{"compound": "Sn3GeSi2", "space_group": "Imm2", "method": "r2SCAN+rVV10", "calculated band gap [eV]": 0.0}
{"compound": "HfAuMg₂", "space_group": "F4̄3m, No. 216", "method": "DFT-HSE06", "cell volume per atom [Å^3/atom]": 19}
{"compound": "Zr₃SeS₅", "space_group": "R3, No. 146", "system": "-1% biaxial strain in the (0001) plane", "method": "r2SCAN+D3(BJ)", "wavenumber of the lowest-lying optical phonon at the Brillouin zone centre (negative if imaginary) [cm⁻¹]": 66.39}
{"compound": "Cd₄Zn₃S₅Te₂", "space_group": "R3m, No. 160", "system": "+1% biaxial strain in the (0001) plane", "method": "HISS", "cell volume per atom [Å^3/atom]": 25}
{"compound": "Hg₃Te₂Cl₂", "space_group": "I2₁3, No. 199", "method": "PBE0-1/3+SOC", "cell volume per atom [Å^3/atom]": 31, "measured": "volume = 29.01 Å³/atom (diffraction)"}
{"compound": "Ti₂ZnAl₃", "space_group": "P6₃/mmc, No. 194", "method": "DFT-PBEsol", "intrinsic resistivity at 300 K [μΩ-cm]": 41}
{"compound": "Ga₄NP₂Sb", "space_group": "P4̄m2, No. 115", "method": "DFT (LDA)", "wavenumber of the lowest-lying optical phonon at the Brillouin zone centre (negative if imaginary) [cm⁻¹]": 47.38}
{"compound": "Mg₂Zn₃Al", "space_group": "R3̄m, No. 166", "method": "DFT-HSE06", "remark": "without LO-TO splitting", "ω_max(Γ) [cm⁻¹]": 332}
{"compound": "CaInP", "space_group": "P3m1", "method": "DFT-r2SCAN", "ρ_calc [g/cc]": 3.952, "nearest-neighbor distance averaged over all atoms [Å]": 2.744, "lattice parameter a [Å]": 4.055, "c [Å]": 5.485, "mean bond length between the Ca site and its 3 nearest neighbours [Å]": 2.845}
{"compound": "ZnCd3Se4", "space_group": "P-43m", "method": "DFT-HSE06", "calculated band gap [eV]": 1.6}
{"compound": "Li₂YSbTeSe₃", "space_group": "Pm, No. 6", "method": "DFT-HSE06", "remark": "doubtful: it includes the strain energy of another functional's geometry", "enthalpy of mixing ΔH_mix from the P2/m end members Li₂YSbTe₄ and Li₂YSbSe₄ [meV atom⁻¹]": 16.94}
{"compound": "Mg₂RuGa₃", "space_group": "R3̄m, No. 166", "method": "PET-OMat-S (machine-learned potential)", "G_Hill [GPa]": 50.60, "Young's modulus (Voigt–Reuss–Hill average) [GPa]": 128.6, "elastic constant C11 [GPa]": 138.9, "elastic constant C12 [GPa]": 57.80, "elastic constant C13 [GPa]": 62.30, "elastic constant C33 [GPa]": 217.5}
{"compound": "Ge₆SiO₈", "space_group": "F4̄3m, No. 216", "method": "MACE-MPA-0 (machine-learned potential)", "E_form [eV per atom]": -1.6}
{"compound": "PdB", "space_group": "I4/mmm", "method": "rev-vdW-DF2", "cell volume per atom [Å^3/atom]": 14}
{"compound": "HfZrV10", "space_group": "C2/m", "system": "-1.6% biaxial strain in the (001) plane", "method": "DFT (LDA)", "DOS near EF (about ±0.4 eV) [states/eV per atom]": 1.642}
{"compound": "Ti₃W₂Al", "space_group": "P4/mmm, No. 123", "method": "DFT-PBEsol", "intrinsic resistivity at 300 K [μΩ-cm]": 26}